| crystal | space group | case | theory | remark | result | measured |
|---|---|---|---|---|---|---|
| Ba₂BiFeS₅ | Pnma | - | r2SCAN+rVV10, corrected for spin-orbit coupling | - | theoretical band gap 1.2 eV | band gap 1.28 eV (orthorhombic Pnma, powder, UV-vis-NIR absorption) |
| Li₂Pd₃B | P4₃32 | - | BEEF-vdW | - | longitudinal speed of sound 4.56 km/s; transverse speed of sound 1.99 km/s; Debye temperature 275 K | Debye temperature 221 K (polycrystal, calorimetric, normal state in 7 T, relaxation calorimetry) |
| HgTe | F-43m | - | AM05 | - | lattice constant a 6.538 Å | a = 6.429 Å (sphalerite, 298 K) |
| ZnWO4 | P2/c | - | revPBE | - | highest phonon at Γ with LO-TO splitting 853 cm⁻¹ | - |
| YNiC₂ | Amm2 | - | PBE | - | volume 12 Å³/atom | - |
| CsDyZnTe₃ | Cmcm | on the r2SCAN+rVV10 structure | LC-ωPBE | 4f levels left out | theoretical least direct gap 6.40 eV | band gap 2.12 eV (orthorhombic, approximate) |
| AuCu3-type TmPt₃ | - | - | HSE06 | - | volume 17 Å³/atom | volume 16.48 Å³/atom (diffraction) |
| tetragonal Mn₂Sb | - | - | r2SCAN | - | magnetic moment 0.3 μB/atom | saturation moment per atom 0.624 μB |
| Bi2ZnB2O7 | Pba2 | - | PBE+D3 | - | theoretical least direct gap 2.69 eV | - |
| YNiGe₃ | Cmmm | - | MS2 | - | lattice constant a 4.053 Å; lattice constant b 21.373 Å; lattice constant c 4.047 Å | a = 4.054, b = 21.52, c = 4.062 Å (orthorhombic SmNiGe3-type, 300 K, Cmmm setting, powder x-ray diffraction with Si reference, on the paper's own axes) |
| LBO (LiB₃O₅) | - | - | r2SCAN0 | - | formation energy -2.6 eV/atom | formation enthalpy -1113.7 kcal/mol for Li2B6O10, or -2.683 eV/atom (polycrystal, 298 K, solution calorimetry) |
| Heusler Pd2TiSn | Fm-3m | - | HSE06 | - | formation energy -0.7 eV/atom | - |
| olivine-type LiNiPO₄ | - | - | RPBE | in its own antiferromagnetic order | magnetic moment 0.0 μB/atom | - |
| LuAg₂ | I4/mmm | - | BEEF-vdW, with its ensemble's spread | - | formation energy -0.3 eV/atom | - |
| A15 Nb₃Sn | Pm3̄n | - | vdW-DF-cx | - | lattice constant a 5.265 Å | a = 5.29 Å |
| rock-salt RbCl | Fm3̄m | - | r2SCAN+D3 | - | TO phonon at Γ 124 cm⁻¹ | zone-centre TO phonon 116 cm⁻¹ (infrared reflectivity oscillator fit) |
| PrLuSe₃ | Cmcm | - | r2SCANh | 4f levels left out | theoretical band gap 1.2 eV | band gap 1.56 eV (powder, diffuse reflectance) |
| LaB₄ | P4/mbm | - | rev-vdW-DF2 | - | formation energy -0.6 eV/atom | - |
| pyrochlore AgSbO₃ | - | - | optB88-vdW | - | volume 14 Å³/atom | volume 13.44 Å³/atom (298 K, diffraction) |
| Mg2Si | Fm-3m | - | r2SCAN+D3 | - | TO phonon at Γ 294 cm⁻¹ | zone-centre TO phonon 278 cm⁻¹ (infrared absorption maximum) |
| LiZnN | F4̄3m | on the r2SCAN structure | LC-ωPBE | - | theoretical band gap 7.0 eV | band gap 1.91 eV (at an unstated temperature) |
| alpha-MgH₂ | P4₂/mnm | on the r2SCAN structure | G0W0 and the Bethe-Salpeter equation, for the lowest exciton, which may be dark or indirect | estimated for the indirect exciton, with the direct one at 6.58 eV | theoretical optical gap 5.68 eV | - |
| szomolnokite (FeSO4·H2O) | C2/c | - | B3LYP | - | spin moment of Fe 3.46 μB | - |
| CdSc2S4 | Fd-3m | on the r2SCAN structure | HISS | - | theoretical least direct gap 2.50 eV | optical gap 2.3 eV (spinel, optical absorption) |
| calcite-type GaBO3 | R-3c | - | HSE06+D3 | - | formation energy -2.3 eV/atom | - |
| scheelite-type CaMoO4 | I41/a | - | r2SCAN0 | - | lattice constant a 5.203 Å; lattice constant c 11.332 Å | a = 5.23, c = 11.44 Å |
| YbCd6 | I23 | - | r2SCAN0 | - | lattice constant a 15.647 Å | a = 15.638 Å (diffraction) |
| B1 CaS | - | - | B3LYP | - | theoretical least direct gap 4.79 eV | smallest direct gap 5.34 eV (NaCl structure, 2 K, at X) |
| calcium ferrite-type SrIn₂O₄ | - | - | HSE06 | - | theoretical least direct gap 3.58 eV | band gap 3.6 eV (tunnel structure) |
| PtSe₂ | P3̄m1 | - | PBE+D3 | the same as without the splitting, since it is a metal in PBE+D3 | highest phonon at Γ with LO-TO splitting 217 cm⁻¹ | - |
| L12 Pd3Sn | Pm-3m | - | MS2 | - | formation energy -0.5 eV/atom | - |
| diopside (CaMgSi2O6) | C2/c | - | r2SCANh | - | lattice constant a 9.739 Å; lattice constant b 8.887 Å; lattice constant c 5.247 Å; cell angle β 105.95 degrees | a = 9.752, b = 8.926, c = 5.248 Å (powder XRD, on the paper's own axes) |